Simulation summary

crystal; symmetry; system; theory; computed band gap [eV]; experiment
monoclinic ordered CdGeP₀.₅As₁.₅; C2; -; DFT-HSE06; 0.8; -
tetragonal ordered Ca₂Ir₂GaSi₀.₅Ge₀.₅; I4mm; -; DFT-PBEsol; 0.0; -
monoclinic ordered In₀.₈Al₀.₂As; Cm; -; DFT-HSE06; 0.8; -
orthorhombic TaCuTe₅; Cmcm; -; DFT-r2SCAN; 0.0; -
Sc4InY2N7; R-3m; at 4.5 GPa; DFT-PBEsol; 0.2; -
In2B2Al3As7; R3m; -3% biaxial strain in the (0001) plane, other dimensions held; DFT-HSE06; 0.2; -
beta-W-type Nb₃In; -; (001)-plane biaxial strain: +2%, cell clamped out of plane; DFT-HSE06; 0.0; unstrained Nb3In (Pm-3n): band gap 0 eV (a metal, no gap)
orthorhombic ordered Nb₃In₀.₂₅Al₀.₇₅; Pmmm; under uniaxial strain of +0.75% in the [010] direction; DFT-r2SCAN; 0.0; -